Co3Pt2Si10 in I4/mmm, -1.5% biaxial strain in the (100) plane
functional: GGA-PBEsol
density of states within about 0.4 eV of the Fermi level: 0.231 states/eV per atom
energy relative to the unstrained cell: 6.029 meV/atom
mean in-plane stress, positive in tension: -4.650 GPa

ordered W0.75Mo0.25Se2 in Imm2, no. 44, -0.75% biaxial strain in the (010) plane
functional: GGA-PBE
hole mass (harmonic mean over directions): 0.873 m_e

ordered YAl0.5In0.5N2 in Cm, no. 8
functional: GGA-PBE
volume: 13.2 Å³/atom

PdAg2Sn in Fm-3m, no. 225
functional: LDA+SOC
density of states within about 0.2 eV of the Fermi level: 0.368 states/eV per atom
mean Fermi velocity: 8.672 10⁵ m/s

ordered Al0.5Ga0.5As in Cm, no. 8
functional: PET-OMat-S (machine-learned potential)
energy relative to the Cm order with 44% unlike pairs: 0.078 meV/atom

AgTe2Se in I4/mmm, -4.5% uniaxial strain along [001]
functional: SevenNet-l3i5 (machine-learned potential)
energy relative to the unstrained cell: 16.71 meV/atom
uniaxial stress, positive in tension: -4.552 GPa

LiMg2Ag in Fm-3m
functional: vdW-DF-C09
elastic constant C44: 48.14 GPa
Poisson's ratio (Hill average): 0.255
longitudinal speed of sound in a polycrystal: 4.838 km/s
transverse speed of sound in a polycrystal: 2.773 km/s
elastic Debye temperature: 349.5 K

TiW2NbO8 in Pmmm, +3% uniaxial strain along [010], other dimensions held
functional: GGA-PBE
density of states within about 0.4 eV of the Fermi level: 0.500 states/eV per atom
energy relative to the unstrained cell: 17.14 meV/atom
uniaxial stress, positive in tension: 15.26 GPa

ordered Hf0.75Zr0.25O2 in P-4m2, no. 115
functional: GGA-PBEsol
remark: doubtful
hole mass (harmonic mean over directions): 1.197 m_e

body-centered cubic magnesium metal
functional: MACE-MPA-0 (machine-learned potential)
volume: 22.7 Å³/atom
experiment: Mg (P63/mmc): volume 23.79 Å³/atom (diffraction)

GeSi5 in I-4m2, no. 119, at 2 GPa
functional: GFN1-xTB (tight binding)
calculated band gap: 0.43 eV

zinc-blende CdTe in F-43m, +2.4% uniaxial strain along [110]
functional: GW (G0W0 from PBE)
calculated band gap: 1.23 eV
experiment: unstrained CdTe (F-43m): band gap 1.5 eV (bulk)

tantalum nickel sulfide, free-standing 2D crystal
functional: GGA-PBEsol
formation energy: -0.99 eV/atom

ordered Ta0.5Nb0.5C in P-6m2, no. 187, +1.5% biaxial strain in the (10-10) plane
functional: GGA-PBEsol
density of states at the Fermi level: 0.825 states/eV per atom
mean Fermi velocity: 3.629 10⁵ m/s
energy relative to the unstrained cell: 10.01 meV/atom
mean in-plane stress, positive in tension: 9.520 GPa

La4Zr3O12 in R-3, no. 148, +1.5% shear strain between [11-20] and [0001]
functional: GGA-PBEsol
hole mass (harmonic mean over directions): 1.099 m_e
energy relative to the unstrained cell: 0.737 meV/atom
shear stress: 1.178 GPa

Ga3TeS2, sheet, +3% uniaxial strain in its plane, at right angles to a shortest lattice vector, other dimensions held
functional: GGA-PBE
calculated band gap: 1.45 eV

Sr3Ni2O5 in Immm, no. 71
functional: vdW-DF2
calculated band gap: 0.00 eV

ZrRuN2 in R-3m, no. 166
functional: GGA-PBEsol
lowest optical phonon at the zone centre (negative if imaginary): 130.4 cm⁻¹

Li4Au2SnPb in R3m, no. 160
functional: GGA-PBEsol
volume: 17.6 Å³/atom

Ta4NbC5 in I4/mmm
functional: GGA-PBE
lattice constant a: 3.168 Å
lattice constant c: 22.39 Å
density: 12.96 g/cm³
mean distance to the nearest neighbour: 2.232 Å

Ag2CeAs2 in P-3m1, no. 164
functional: DFT-LDA
calculated smallest direct gap: 0.446 eV

ordered AlP0.5As0.5 in R3m, no. 160
functional: HSE06+D3(BJ)
calculated band gap: 2.07 eV

tetradymite-type Sb2SeTe2, +2.25% uniaxial strain along [11-20]
functional: PBE+D3(BJ)
volume: 29.9 Å³/atom
experiment: unstrained Sb2SeTe2 (R-3m): volume 30.32 Å³/atom (302 K, diffraction)

simple cubic germanium
functional: GGA-PBEsol
density: 6.364 g/cm³
mean distance to the nearest neighbour: 2.666 Å
lattice constant a: 2.666 Å
mean distance from the Ge site to its 6 nearest neighbours: 2.666 Å
experiment: Ge (diamond cubic, Fd-3m): density 5.36 g/cm³